Calculated properties

We ran HSE06 on scheelite SrWO4 (I41/a, #88) and found that its volume is 15 Å³ per atom.

We ran SevenNet-l3i5 (machine-learned potential) on tetragonal K2TeCl4I2 (I4/mmm, #139) and found that its volume is 36 Å³ per atom.

We ran EAM (force field) on hexagonal Pt2AuCu intermetallic (P63/mmc, #194) and found that its volume is 15 Å³ per atom.

When Zn3S2Te (P63mc) is calculated with Stillinger-Weber (force field), the volume is 23 Å³ per atom.

We ran PBEsol on hexagonal Ti2PtNiAl2 intermetallic (P-6m2, #187) and found that its volume is 14 Å³ per atom.

We ran PBEsol on tetragonal SnCdHg2S4 (tin cadmium mercury sulfide) (I-4, #82) and found that its volume is 27 Å³ per atom.

We ran r2SCAN on L12 Fe3Ge and found that its volume is 12 Å³ per atom. As measured, Fe3Ge (P63/mmc) has a volume of 12.21 Å³/atom (diffraction).

When monoclinic NaHfZr2O6 (sodium hafnium zirconium oxide) (Cm, #8) is calculated with r2SCAN, the volume is 13 Å³ per atom.

We ran PET-OMat-S (machine-learned potential) on tetragonal Sc5Ru4Au intermetallic (P4/mmm, #123) and found that its volume is 17 Å³ per atom.

When monoclinic In7GaSe5S3 (Pm, #6) is calculated with SevenNet-0+D3(BJ) (machine-learned potential), the volume is 28 Å³ per atom.

We ran SCAN+rVV10 on cubic K2PdH6 (potassium palladium hydride) (Fm-3m, #225) and found that its volume is 14 Å³ per atom.

We ran PET-OMat-S (machine-learned potential) on Mg2Pd10Al3Ga (Amm2) and found that its volume is 15 Å³ per atom.

When orthorhombic Be2AsN3 (Cmc21, #36) is calculated with PBEsol, the volume is 9 Å³ per atom.

We ran MACE-MPA-0 (machine-learned potential) on monoclinic Sr2AlGeP (P21/m, #11) and found that its volume is 29 Å³ per atom.

We ran PBEsol on alpha′-Ag3In (Pm-3m, #221) and found that its volume is 18 Å³ per atom. Experimentally, it has a volume of 17.79 Å³/atom (diffraction).

When Y3Ga2Sn2 (C2/m) is calculated with r²SCAN+D3(BJ), the volume is 24 Å³ per atom.